Computed values

formula & symmetry & case & theory & volume [Å³/atom] & experiment \\
\hline
CsLaS$_{2}$ & R$\bar{3}$m & (0001) biaxial strain, ε = +3% & PET-OMAD-S (machine-learned potential) & 33 & - \\
Mg$_{5}$ZnSe$_{6}$ & Cmmm & - & GGA-PBEsol & 20 & - \\
InAlSe$_{3}$ & C2/m & +3% [100] uniaxial strain & SevenNet-0 (machine-learned potential) & 25 & - \\
Lu2ScAlO6 & R3 & - & GGA-PBEsol & 11 & - \\
WZ AlAs & - & - & GFN1-xTB (tight binding) & 22 & AlAs (F-43m): volume 22.67 Å³/atom (diffraction) \\
3C-SiC & F$\bar{4}$3m & - & GGA-PBE & 11 & volume 10.35 Å³/atom (diffraction) \\
Mo$_{4}$InSe$_{8}$ & F$\bar{4}$3m & - & PET-OMat-S (machine-learned potential) & 22 & - \\
TaCrMo$_{2}$N$_{4}$ & P$\bar{6}$m2 & -1.5% [11$\bar{2}$0] uniaxial strain & r²SCAN & 10 & - \\